At the r²SCAN+D3(BJ) level, LaSc2F3At6 (Cm, monoclinic) shows a lattice parameter along the a axis of 7.056 Å, a unit-cell edge length b of 12.24 Å, a c of 8.386 Å, a density of 7.384 g cm⁻³, an average nearest-neighbor distance of 2.699 Å and a conventional-cell β of 106.3 degrees.
At the HSE06 level, Li2YBiTe4 (P2/m, monoclinic) shows a lattice parameter along the a axis of 7.486 Å, a unit-cell edge length b of 4.352 Å, a c of 7.570 Å, a density of 5.879 g cm⁻³, an average nearest-neighbor distance of 3.052 Å and a conventional-cell β of 109.7 degrees.
According to r²SCAN, W5Cu (Cmmm, orthorhombic) has a lattice parameter along the a axis of 4.501 Å, a unit-cell edge length b of 9.148 Å, a c of 4.502 Å, a density of 17.60 g cm⁻³, an average nearest-neighbor distance of 2.696 Å and a mean bond length at the Cu site for 14-fold coordination of 2.899 Å.
According to HSE06+D3, CIN (R3m, rhombohedral) (at p = 1 GPa) has a lattice parameter along the a axis of 6.635 Å, a c of 5.814 Å, a density of 3.437 g cm⁻³, an average nearest-neighbor distance of 1.438 Å, a minimum distance from C to its nearest neighbors of 1.157 Å and a maximum distance from C to its first-shell neighbors of 1.157 Å. Measurements on CIN (hexagonal, R3m) at ambient pressure find a = 6.87, c = 6.02 Å.
According to HSE06, AuCrS2 (R-3m, rhombohedral) ((10-10) in-plane biaxial strain of +1%) has a lattice parameter along the a axis of 3.542 Å, a c of 21.49 Å, a density of 6.616 g cm⁻³, an average nearest-neighbor distance of 2.340 Å, a minimum distance from Cr to its nearest neighbors of 2.406 Å and a maximum distance from Cr to its first-shell neighbors of 2.416 Å. As measured, unstrained AuCrS2 (R-3m) has a = 3.502, c = 21.531 Å (powder X-ray diffraction).
According to r²SCAN+D3(BJ), Te2Se (R3m, rhombohedral) (at p = 1 GPa) has a lattice parameter along the a axis of 4.034 Å, a c of 19.03 Å, a density of 6.207 g cm⁻³, an average nearest-neighbor distance of 2.886 Å, a minimum distance from Te to its nearest neighbors of 2.834 Å and a maximum distance from Te to its first-shell neighbors of 2.991 Å.
According to PBEsol, Cd3STe2 (Cm) has a lattice parameter along the a axis of 7.665 Å, a unit-cell edge length b of 4.438 Å, a c of 10.88 Å, a density of 5.606 g cm⁻³, an average nearest-neighbor distance of 2.663 Å and a mean bond length at the Te site for 4-fold coordination of 2.777 Å.
At the r²SCAN+rVV10 level, Ge2As2Te5 (P-3m1, trigonal) shows a lattice parameter along the a axis of 4.113 Å, a c of 16.86 Å, a density of 6.273 g cm⁻³, an average nearest-neighbor distance of 2.886 Å, a minimum distance from As to its nearest neighbors of 2.828 Å and a maximum distance from As to its first-shell neighbors of 3.016 Å. Measurements on Ge2As2Te5 (P-3m1) find a = 4.084, c = 17.01 Å (trigonal) and a density of 6.3 g/cm³ (trigonal, X-ray density).
According to r²SCAN, GaAl2As3 (I-4m2) (at 2 GPa) has a lattice parameter along the a axis of 3.982 Å, a c of 16.85 Å, a density of 4.330 g cm⁻³, an average nearest-neighbor distance of 2.435 Å, a minimum distance from Ga to its nearest neighbors of 2.438 Å and a maximum distance from Ga to its first-shell neighbors of 2.438 Å.
According to r²SCAN, CoNiZn2 (P4/mmm, tetragonal) has a lattice parameter along the a axis of 2.684 Å, a c of 6.597 Å, a density of 8.680 g cm⁻³ and an average nearest-neighbor distance of 2.497 Å.
According to r²SCAN, Ag2CdGeSe3Te (Cm) has a lattice parameter along the a axis of 8.575 Å, a unit-cell edge length b of 8.417 Å, a c of 7.448 Å, a density of 5.720 g cm⁻³, an average nearest-neighbor distance of 2.514 Å and a conventional-cell β of 124.3 degrees.
At the r²SCAN+D3(BJ) level, tetradymite (Bi2Te2S) (R-3m) shows a lattice parameter along the a axis of 4.255 Å, a c of 30.44 Å, a density of 7.362 g cm⁻³ and an average nearest-neighbor distance of 3.015 Å. Measurements on it find a = 4.238, c = 29.589 Å (tetradymite) and a density of 7.4 g/cm³ (tetradymite, specific gravity of mineral).
According to r²SCAN, Ti2AlN (P63/mmc, hexagonal) has a lattice parameter along the a axis of 2.977 Å, a c of 13.62 Å, a density of 4.344 g cm⁻³, an average nearest-neighbor distance of 2.263 Å, a minimum distance from N to its nearest neighbors of 2.076 Å and a maximum distance from N to its first-shell neighbors of 2.076 Å. Experimentally, it has a = 2.989, c = 13.614 Å (powder) and a density of 4.31 g/cm³ (H phase, 298 K, from X-ray lattice parameters).
At the HSE06+D3 level, hafnium disulfide (R-3m, rhombohedral) (under uniaxial strain of +0.5% in the [0001] direction) shows a lattice parameter along the a axis of 3.617 Å, a c of 18.50 Å, a density of 5.763 g cm⁻³, an average nearest-neighbor distance of 2.533 Å, a minimum distance from S to its nearest neighbors of 2.533 Å and a maximum distance from S to its first-shell neighbors of 2.533 Å. In the lab, unstrained HfS2 (P-3m1) shows a density of 6.03 g/cm³.
At the r²SCAN level, Ta2NbSi (Ama2, orthorhombic) ((010) in-plane biaxial strain of +1%) shows a lattice parameter along the a axis of 5.195 Å, a unit-cell edge length b of 7.112 Å, a c of 7.252 Å, a density of 11.97 g cm⁻³, an average nearest-neighbor distance of 2.604 Å and a minimum distance from Nb to its nearest neighbors of 2.495 Å.
According to r²SCAN, TiVMo6 (P4/mmm, tetragonal) has a lattice parameter along the a axis of 4.419 Å, a c of 6.259 Å, a density of 9.162 g cm⁻³ and an average nearest-neighbor distance of 2.701 Å.
According to r²SCAN, ScMo5 (C2/m, monoclinic) ((001) in-plane biaxial strain of +1.5%) has a lattice parameter along the a axis of 10.31 Å, a unit-cell edge length b of 3.226 Å, a c of 6.325 Å, a density of 8.776 g cm⁻³, an average nearest-neighbor distance of 2.717 Å and a minimum distance from Mo to its nearest neighbors of 2.623 Å.
According to r²SCAN, tetragonal SrHfO3 (I4/mcm) (+0.75% biaxial strain in the (110) plane) has a lattice parameter along the a axis of 5.753 Å, a c of 8.356 Å, a density of 7.543 g cm⁻³, an average nearest-neighbor distance of 2.190 Å, a minimum distance from O to its nearest neighbors of 2.071 Å and a maximum distance from O to its first-shell neighbors of 2.090 Å. As measured, unstrained SrHfO3 (orthorhombic perovskite, Pnma) has a density of 7.6 g/cm³.
According to HSE06, stannite-type copper zinc germanium sulfide (under uniaxial strain of +1.6% in the [001] direction) has a lattice parameter along the a axis of 5.277 Å, a c of 10.90 Å, a density of 4.301 g cm⁻³, an average nearest-neighbor distance of 2.278 Å, a minimum distance from S to its nearest neighbors of 2.245 Å and a maximum distance from S to its first-shell neighbors of 2.366 Å. Experiment gives unstrained Cu2ZnGeS4 (stannite, I-42m) a = 5.342, c = 10.513 Å (300 K) and a density of 4.354 g/cm³ (300 K, X-ray).
According to HSE06, indium tantalate (Cmmm, orthorhombic) ((001) in-plane biaxial strain of +4.5%) has a lattice parameter along the a axis of 7.051 Å, a unit-cell edge length b of 7.313 Å, a c of 3.072 Å, a density of 7.544 g cm⁻³, an average nearest-neighbor distance of 2.034 Å and a minimum distance from In to its nearest neighbors of 2.149 Å.
At the r²SCAN level, Zn3SbI3 (Pm, monoclinic) shows a lattice parameter along the a axis of 7.212 Å, a unit-cell edge length b of 4.404 Å, a c of 7.559 Å, a density of 4.832 g cm⁻³, an average nearest-neighbor distance of 2.633 Å and a conventional-cell β of 90.21 degrees.
At the r²SCAN level, ScSnTe (P4/nmm, tetragonal) shows a lattice parameter along the a axis of 4.091 Å, a c of 9.063 Å, a density of 6.377 g cm⁻³, an average nearest-neighbor distance of 2.981 Å, a minimum distance from Sc to its nearest neighbors of 3.025 Å and a maximum distance from Sc to its first-shell neighbors of 3.255 Å.
At the r²SCAN level, B4 magnesium selenide ((11-20) in-plane biaxial strain of +2.4%) shows a lattice parameter along the a axis of 4.270 Å, a c of 6.969 Å, a density of 3.192 g cm⁻³, an average nearest-neighbor distance of 2.585 Å, a minimum distance from Se to its nearest neighbors of 2.585 Å and a maximum distance from Se to its first-shell neighbors of 2.609 Å. When unstrained MgSe (hexagonal, P63mc) is measured, a = 4.145, c = 6.723 Å. When unstrained MgSe (rock salt, Fm-3m) is measured, the density is 4.2 g/cm³.
According to r²SCAN, Ga2AlP3 (I-4m2, tetragonal) ((001) in-plane biaxial strain of +1.5%) has a lattice parameter along the a axis of 3.918 Å, a c of 16.14 Å, a density of 3.477 g cm⁻³, an average nearest-neighbor distance of 2.375 Å, a minimum distance from P to its nearest neighbors of 2.374 Å and a maximum distance from P to its first-shell neighbors of 2.379 Å.
According to r²SCAN, Mo2Cr3Fe (R-3m, rhombohedral) (under uniaxial strain of -3% in the [11-20] direction) has a lattice parameter along the a axis of 4.703 Å, a c of 11.98 Å, a density of 8.961 g cm⁻³, an average nearest-neighbor distance of 2.457 Å, a minimum distance from Mo to its nearest neighbors of 2.716 Å and a maximum distance from Mo to its first-shell neighbors of 2.964 Å.
At the HSE06+D3 level, LiYCl4 (C2/m) (-1% uniaxial strain along [010]) shows a lattice parameter along the a axis of 13.78 Å, a unit-cell edge length b of 3.873 Å, a c of 6.625 Å, a density of 2.560 g cm⁻³, an average nearest-neighbor distance of 2.607 Å and a minimum distance from Li to its nearest neighbors of 2.584 Å.
At the r²SCAN+D3(BJ) level, VF5 (Cc) (at 1 GPa) (remark: doubtful: two programs disagree under rVV10) shows a lattice parameter along the a axis of 7.284 Å, a unit-cell edge length b of 5.907 Å, a c of 7.570 Å, a minimum distance from F to its nearest neighbors of 1.697 Å and a ΔV/V of -6.283 %.
At the r²SCAN level, ordered InP0.2Sb0.8 (R3m, rhombohedral) shows a lattice parameter along the a axis of 4.547 Å, a c of 55.73 Å, a density of 5.453 g cm⁻³ and an average nearest-neighbor distance of 2.750 Å.
At the HSE06 level, SrSe2 (C2/c) shows a lattice parameter along the a axis of 9.598 Å, a unit-cell edge length b of 4.756 Å, a c of 8.865 Å, a density of 4.613 g cm⁻³, an average nearest-neighbor distance of 2.654 Å and a mean bond length at the Sr site for 8-fold coordination of 3.203 Å.
At the r²SCAN level, YGaAl3N5 (Imm2, orthorhombic) shows a lattice parameter along the a axis of 3.229 Å, a unit-cell edge length b of 3.229 Å, a c of 22.91 Å, a density of 4.304 g cm⁻³, an average nearest-neighbor distance of 1.950 Å and a minimum distance from Y to its nearest neighbors of 2.205 Å.
At the r²SCAN+rVV10 level, alpha-molybdenum trioxide (Pnma, orthorhombic) shows a lattice parameter along the a axis of 13.77 Å, a unit-cell edge length b of 3.677 Å, a c of 3.907 Å, a density of 4.834 g cm⁻³ and an average nearest-neighbor distance of 1.755 Å. In the lab, it shows a = 3.962, b = 13.86, c = 3.697 Å (alpha, orthorhombic layered, powder, Pbnm setting, diffraction, on the paper's own axes) and a density of 4.6 g/cm³ (orthorhombic).
According to r²SCAN+D3(BJ), HfMoS3Te (P3m1, trigonal) (at p = 3 GPa) has a lattice parameter along the a axis of 3.322 Å, a c of 12.56 Å, a density of 6.892 g cm⁻³, an average nearest-neighbor distance of 2.519 Å, a minimum distance from S to its nearest neighbors of 2.434 Å and a maximum distance from S to its first-shell neighbors of 2.455 Å.